Calculated properties

| crystal | space group | case | method | remark | ω_max(Γ) [cm⁻¹] | experimental value |
|---|---|---|---|---|---|---|
| V4Cd5O12 | #15 | - | MACE-MPA-0 (machine-learned potential) | without LO-TO splitting | 607 | - |
| C10H12N2O8S2 | #2 | at 2 GPa | PET-OMAD-S+D3(BJ) (machine-learned potential) | without LO-TO splitting | 3180 | - |
| CaSrPBr | #160 | - | PET-OMat-S (machine-learned potential) | without LO-TO splitting | 245 | - |
| In5AlP4As2 | #156 | - | SevenNet-l3i5 (machine-learned potential) | without LO-TO splitting | 409 | - |
| Cs2Te5 | C2/m | - | DFT-PBEsol | without LO-TO splitting | 149 | - |
| La6Sb3PSe2 | C2/m | - | DFT-PBEsol | without LO-TO splitting | 226 | - |
| NbFeAs | #189 | - | SevenNet-0 (machine-learned potential) | not the ground state; without LO-TO splitting | 249 | - |
| C8H6O4 | #2 | at 1 GPa | PET-OMAD-S+D3(BJ) (machine-learned potential) | without LO-TO splitting | 3144 | - |
| Y2MnPd4As3 | #115 | - | SevenNet-l3i5 (machine-learned potential) | without LO-TO splitting | 251 | - |
| CClN | #59 | - | HSE06+D3 | without LO-TO splitting | 2350 | highest zone-centre phonon = 2210 cm⁻¹ (polycrystal, 78 K, Raman) |
| Mn4Fe2InGa | Pmmm | - | PET-OMat-S (machine-learned potential) | without LO-TO splitting | 290 | - |
| RbIF6 | #166 | - | PET-MAD-S 1.6 (machine-learned potential) | without LO-TO splitting | 582 | - |
| HfTi2SiO8 | #71 | - | SevenNet-0+D3(BJ) (machine-learned potential) | without LO-TO splitting | 838 | - |
| GaB3N3P | #38 | - | GFN1-xTB (tight binding) | doubtful: it relaxed to a cell whose proportions differ from the given one's by over 8%; without LO-TO splitting | 1779 | - |
| UAsTe | #129 | +3% biaxial strain in the (001) plane | MACE-MPA-0 (machine-learned potential) | without LO-TO splitting | 154 | - |
| Ba2SrZr2HfO9 | #164 | - | SevenNet-0 (machine-learned potential) | without LO-TO splitting | 778 | - |